At the DFT-r2SCAN level, In1 K1 Se2 (Pbca) shows an atomic volume of 33 Å³ per atom. Experiment gives In1 K1 Se2 (C2/c) a volume of 31.17 Å³/atom (diffraction).
According to DFT-r2SCAN, Ba2 Nb2 O5 (P4/mmm) has an atomic volume of 15 Å³ per atom.
At the DFT-HSE06 level, In1 K3 P2 (Ibam) shows an atomic volume of 32 Å³ per atom.
At the DFT-r2SCAN level, Ba2 Co1 N2 Na1 (P42/mnm) shows an atomic volume of 22 Å³ per atom.
According to r²SCAN+rVV10, Ge1 K10 O16 P4 (P1) has an atomic volume of 17 Å³ per atom.
According to r²SCAN+rVV10, Al1 O2 Tl1 (Ima2) has an atomic volume of 15 Å³ per atom. In experiments on Al1 O2 Tl1 (R-3m), the volume is 14.90 Å³/atom (diffraction).
At the DFT-r2SCAN level, Ni2 Pt1 Ta1 (I4/mmm) shows an atomic volume of 13 Å³ per atom.
At the r²SCAN+rVV10 level, As1 B8 P1 (R3m) shows an atomic volume of 10 Å³ per atom.